First-principles data

| Formula | Symmetry | Case | Theory | Remark | Result | measured |
|---|---|---|---|---|---|---|
| intermetallic Sc₄IrPd₃ | #123 | - | MACE-MPA-0 (machine-learned potential) | - | lowest optical phonon at the zone centre (negative if imaginary) 54.47 cm⁻¹ | - |
| Sn₃Ge₂S₁₀ | #164 | - | rVV10 | - | mean electron mass 0.53 m_e | - |
| BaCaAg₂Te₂F₂ | #99 | P = 2 GPa | DFT (PBEsol) | without LO-TO splitting | top optical phonon 262 cm-1 | - |
| silver aluminum selenide (AgAlSe₂) | #156 | - | MACE-MPA-0+D3(BJ) (machine-learned potential) | - | volume 21.0 Å³/atom | AgAlSe2 (I-42d): volume = 23.83 Å³/atom (diffraction) |
| intermetallic MoPt₂Co | #123 | - | hybrid DFT (HSE06) | - | density of states within about 0.2 eV of the Fermi level 0.303 states/eV per atom; spin polarisation near the Fermi level -0.68 %; largest spin moment on one atom 2.429 μB; Poisson's ratio (Hill average) 0.272; longitudinal speed of sound in a polycrystal 5.049 km/s; transverse speed of sound in a polycrystal 2.826 km/s | - |
| LaLiSTe | #166 | biaxially strained by +1.5% in the (101̄0) plane, cell otherwise fixed | SevenNet-0 (machine-learned potential) | - | lowest optical phonon at the zone centre (negative if imaginary) 48.28 cm⁻¹ | - |
| calcium bromide (CaBr₃) | #2 | - | GW (G₀W₀@r²SCAN) | - | theoretical band gap 4.17 eV | - |
| Ga7N3Sb3As | P1 | - | hybrid DFT (HSE06) | - | mean distance from Sb to its 4 nearest neighbours 2.604 Å | - |
| MgPtTe | F-43m | - | DFT (PBEsol) | - | lattice constant a 6.330 Å; density 9.088 g/cm³; mean distance to the nearest neighbour 2.741 Å | - |
| InGa₄P₂As₃ | #160 | - | DFT (PBEsol) | - | hole mass (harmonic mean over directions) 0.100 m_e; shear modulus (Hill average) 41.70 GPa; Young's modulus (Hill average) 104.6 GPa; elastic constant C11 133.0 GPa; elastic constant C12 42.66 GPa | - |
| Zr5Co | P4/mmm | +4.5% shear strain between [100] and [001] | r²SCAN+rVV10 | - | density of states within about 0.2 eV of the Fermi level 1.048 states/eV per atom; energy relative to the unstrained cell 6.308 meV/atom; shear stress 2.169 GPa | - |
| 1T-TiSe₂ | - | - | DFT-LDA | - | volume 19.7 Å³/atom | volume = 21.60 Å³/atom (diffraction) |
| cubic Tl₂SiF₆ | - | - | GLLB-SC | - | theoretical band gap 8.42 eV | - |
| lanthanum yttrium oxide (La₃YO) | #221 | - | hybrid DFT (HSE06) | doubtful | density of states within about 0.2 eV of the Fermi level 0.734 states/eV per atom | - |
| MgHgS2 | I-42d | - | PET-MAD-S 1.6 (machine-learned potential) | - | volume 24.3 Å³/atom | - |
| L12 TiPd₃ | - | -2% (001) biaxial strain | MEAM (force field) | - | lowest optical phonon at the zone centre (negative if imaginary) 128.7 cm⁻¹ | - |
| Nb5Ni | Cmmm | +2% biaxial strain in the (001) plane, other dimensions held | MACE-MPA-0 (machine-learned potential) | - | energy relative to the unstrained cell 15.49 meV/atom; mean in-plane stress, positive in tension 6.913 GPa | - |
| LuSb₂O₄Cl | #123 | - | DFT (r2SCAN) | - | lowest optical phonon at the zone centre (negative if imaginary) 75.05 cm⁻¹; mean lattice thermal conductivity at 300 K 4.293 W/(m K); lattice thermal conductivity across the c axis at 300 K 5.806 W/(m K); lattice thermal conductivity along the c axis at 300 K 1.266 W/(m K); mean lattice thermal conductivity at 300 K with a single isotope of each element 4.310 W/(m K) | - |
| PtAg3 | P4/mmm | - | DFT-LDA | - | density of states within about 0.2 eV of the Fermi level 0.384 states/eV per atom; mean Fermi velocity 8.073 10⁵ m/s | - |
| magnesium zinc oxide (MgZnO₂) | #123 | +3% strain applied along the [110] axis | rigid-ion Morse (force field) | - | energy relative to the unstrained cell 5.470 meV/atom; uniaxial stress, positive in tension 5.915 GPa | - |
| L12 NbRh₃ | - | - | DFT (PBEsol) | - | volume 14.2 Å³/atom | volume = 14.43 Å³/atom (diffraction) |
| lithium silver scandium sulfide (LiAgSc₂S₄) | #82 | - | PET-MAD-S 1.6 (machine-learned potential) | - | energy of formation -1.58 eV/atom | - |
| CaPdSb₂O₆ | #146 | - | WC | - | volume 13.8 Å³/atom | - |
| Ba2Al3Ag | R-3m | - | rev-vdW-DF2 | - | density of states within about 0.2 eV of the Fermi level 0.555 states/eV per atom | - |